Within DFT-HSE06, SnPb2SeTe2 (P-3m1, no. 164) is found to have a calculated lowest direct band-gap energy E_dir of 0.741 eV. Within GW (G0W0 from PBE), wurtzite BP (P63mc) is found to have a calculated lowest direct band-gap energy E_dir of 3.584 eV. Measurements on BP (F-43m) find a smallest direct gap of 4.25 eV (film, photo- and electroreflectance). Y3Sc2InN6 (Cm, no. 8) was studied in DFT-PBEsol, where its calculated lowest direct band-gap energy E_dir equals 0.935 eV. Within DFT-HSE06, ordered PbZr0.5Hf0.5O3 (Cm, no. 8) (on the lattice of Pb2ZrTiO6) is found to have a calculated lowest direct band-gap energy E_dir of 3.936 eV. Within DFT (LDA), CsSrBr3 (P1, no. 1) is found to have a calculated lowest direct band-gap energy E_dir of 4.378 eV. Within DFT-r2SCAN, Pb3SnTi2O9 (P4mm, no. 99) (-1.5% biaxial strain in the (001) plane) is found to have a calculated lowest direct band-gap energy E_dir of 2.910 eV. Within GFN1-xTB (tight binding), zincblende AgCl (+3% uniaxial strain along [110]) is found to have a calculated lowest direct band-gap energy E_dir of 2.621 eV. In the lab, unstrained AgCl (Fm-3m) shows a smallest direct gap of 5.15 eV (single crystal, direct transition at zone centre). ordered Mg0.5Zn0.5O (P4/mmm, no. 123) (-2.4% uniaxial strain along [110]) was studied in vdW-DF-cx, where its calculated lowest direct band-gap energy E_dir equals 2.807 eV. Experimentally, Mg0.5Zn0.5O (alloy, P63mc) has a band gap of 4.5 eV (film). Within DFT-PBE, half-Heusler TiPtGe (F-43m) is found to have a calculated lowest direct band-gap energy E_dir of 1.719 eV. Within DFT-HSE06, a free-standing 2D crystal of ordered W0.5Mo0.5S2 (+2% biaxial strain in its plane) is found to have a calculated lowest direct band-gap energy E_dir of 2.121 eV. Within HSE06@PBE, SiO2 (P6222, no. 180) (+1.6% biaxial strain in the (11-20) plane, other dimensions held) is found to have a calculated lowest direct band-gap energy E_dir of 7.392 eV. Experimentally, unstrained SiO2 (P42/mnm) has an optical gap of 8.75 eV (single crystal, 290 K, optical absorption threshold). Cs2GeCl3I3 (R3m, no. 160) was studied in DFT-HSE06, where its calculated lowest direct band-gap energy E_dir equals 1.094 eV.